{"formula": "Hg3Ir2Sc3", "sg": "P-62m, hexagonal", "xc": "MS-B86bl", "atomic volume [A^3/atom]": 19.5}
{"formula": "Cu3Sr2O5", "sg": "Cmmm, orthorhombic", "case": "(010) in-plane biaxial strain of -1%", "xc": "MACE-MPA-0 (machine-learned potential)", "atomic volume [A^3/atom]": 13.4}
{"formula": "AlCu3Ag4", "sg": "I4/mmm, tetragonal", "xc": "OFR2", "atomic volume [A^3/atom]": 14.5}
{"formula": "hexagonal GeSb4Te7", "sg": "P-3m1", "xc": "SCAN+rVV10", "atomic volume [A^3/atom]": 31.1}
{"formula": "CrB-type VB", "sg": "Cmcm", "case": "-0.75% uniaxial strain along [100]", "experimental value": "unstrained VB (Cmcm): volume 9.43 Å³/atom (diffraction)", "xc": "GGA-PBEsol", "atomic volume [A^3/atom]": 8.9}
{"formula": "AlB2-type TaB2", "sg": "P6/mmm", "experimental value": "volume 8.81 Å³/atom (diffraction)", "xc": "MS1", "atomic volume [A^3/atom]": 9.1}
{"formula": "InB2N3", "sg": "P63/m", "case": "at 2 GPa", "xc": "rVV10", "atomic volume [A^3/atom]": 11.0}
{"formula": "PtSi2", "sg": "Pnnm, orthorhombic", "xc": "r2SCAN-L", "atomic volume [A^3/atom]": 16.2}